compound  space group  functional  remark  atomic volume [Å³/atom]  measured
YbIn2O4  R-3m, no. 166  PET-OMat-S (machine-learned potential)  -  15.3  -
Zr2RuOsFe2Sn2  P-42m, no. 111  HSE06  -  15.8  -
RbLiH2Br3Cl  P1  PBEsol  -  25.6  -
IrRhNi2  I-4m2  r2SCAN  -  12.2  -
VMoSi  P-62m  MACE-MPA-0 (machine-learned potential)  -  14.2  -
Sn3Ge2Si  I-4m2, no. 119  r²SCAN+D3(BJ)  -  27.9  -
In3Ag5  Amm2  HSE03  -  19.6  -
Cs2CaClI3  Immm, no. 71  r2SCAN  -  46.6  -
UFeGa  P-62m, no. 189  r2SCAN  doubtful  17.1  -
WRh2  Pnma  PET-OMAD-S (machine-learned potential)  -  14.1  -
La8Pt2Se2Te3S  C2/m, no. 12  PET-MAD-S 1.6 (machine-learned potential)  -  30.3  -
Mn3CuFe6Al6  C2, no. 5  PBEsol  doubtful  11.3  -
InSb  P4/nmm  r2SCAN  doubtful: it relaxed to a cell whose proportions differ from the given one's by over 8%  30.0  InSb (F-43m): volume 33.85 Å³/atom (diffraction)
CaAu2Si2  I4/mmm, no. 139  PET-OMat-S (machine-learned potential)  -  19.4  volume 18.70 Å³/atom (diffraction)
V6ZnHgN  I4/mmm  r2SCAN  -  13.0  -
CaYPS  R3m  PBEsol  -  22.5  -
Au8Ag2InSn  C2/m, no. 12  PBEsol  -  17.7  -
L21 HoAu2In  -  r2SCAN  doubtful: the cell isn't fully relaxed  21.2  volume 20.27 Å³/atom (diffraction)
Sc4ZnC2Bi  P-6m2, no. 187  r2SCAN  -  18.1  -
La2Lu2Co2Sn5  Cm, no. 8  PET-OMat-S (machine-learned potential)  -  24.5  -
CoNi3Cu6  C2, no. 5  PBEsol  -  10.9  -
Ba3Sr3Bi2SbCl3  Cm, no. 8  r2SCAN  -  38.3  -
NiPtSi4  P4/mmm, no. 123  PBEsol  -  14.5  -
RbNaPb2As2  P3m1, no. 156  PBEsol  -  31.3  -
CaZr4Zn5  P4/mmm  PET-OMAD-S (machine-learned potential)  -  18.7  -
SrCaCo4N4  I422, no. 97  r2SCAN  -  14.4  -
NiCo2Si2  Pmma, no. 51  MACE-MPA-0 (machine-learned potential)  -  11.6  -
Fr4OCl2  I4/mmm  r²SCAN+D4  -  43.3  -
SnGeO3  R-3, no. 148  r²SCAN+rVV10  -  15.2  -
Cs3InBr4  I4/mmm, no. 139  PET-OMAD-S (machine-learned potential)  -  43.3  -
CdHgSe2  Cm, no. 8  r2SCAN  -  29.2  -
Ba2SH2  P-3m1  PET-MAD-S 1.6 (machine-learned potential)  -  25.6  -